DFT results

Task: estimate the DFT (r2SCAN) result for a neutral P-on-As antisite in B5N3PAs (space group Imm2) (50-atom cell).
Answer: mean outward shift of the defect site's first shell of neighbours -0.070 Å and largest shift of a host atom 0.081 Å

Q: What does PET-OMat-S (machine-learned potential) give for ZrIr2 intermetallic (space group I41/amd)?
A: The volume is 16.5 Å³/atom.
In experiments on ZrIr2 (Fd-3m), the volume is 16.61 Å³/atom (diffraction).

Task: estimate the DFT (PBEsol) result for the (1 1 0) face of Fe2Ni3Cu intermetallic (space group P4/mmm) (film thickness 5.3 Å) (remark: doubtful).
Answer: spin polarisation near the Fermi level -57.61 %

Q: What does DFT (r2SCAN) give for aluminum incorporated on the germanium sublattice (site 2 of 7) in ordered Sn0.1875Ge0.4375Si0.375 (space group Cm) (sublattice concentration 1/14)?
A: The substitution energy is 0.33 eV.

Q: What does HSE12 give for a sheet of Mg3H4Si2O9 (space group P31m) (1 layer)?
A: The theoretical band gap is 5.24 eV.

Task: estimate the DFT (PBEsol) result for a neutral titanium vacancy defect in Ti2RhPtGa2 intermetallic (space group P-6m2) (36-site supercell).
Answer: density of states within about 0.4 eV of the Fermi level 0.654 states/eV per atom

Task: estimate the DFT (PBEsol) result for the (1 1 0) face of Zr4WZn3 intermetallic (space group P4/mmm) (film thickness 9.5 Å).
Answer: surface energy 1.96 J/m2

Q: What does WC give for the (1 0 1) face of Pd4As (palladium arsenide) (space group P-421c) (film thickness 7.6 Å)?
A: The density of states within about 0.2 eV of the Fermi level is 0.618 states/eV per atom.

Task: estimate the r2SCAN+D3(BJ) result for indium incorporated on the zinc sublattice in ZnBa2NAs (space group P21/m) (sublattice concentration 1/8) (remark: doubtful: it includes the strain energy of another functional's geometry).
Answer: substitution energy 0.89 eV

Q: What does HISS give for Au substituting for Pd in Pd2B (space group Pnnm) (1 in 16)?
A: The density of states within about 0.4 eV of the Fermi level is 0.197 states/eV per atom.

Task: estimate the DFT (PBEsol) result for the (0 0 1) face of Ti6AuGa5 intermetallic (space group Immm) (film thickness 5.9 Å).
Answer: work function 4.07 eV

Q: What does DFT (PBEsol) give for the (1 1 0) face of ScTiCo2 intermetallic (space group P4/mmm) (film thickness 6.3 Å)?
A: The work function is 4.03 eV.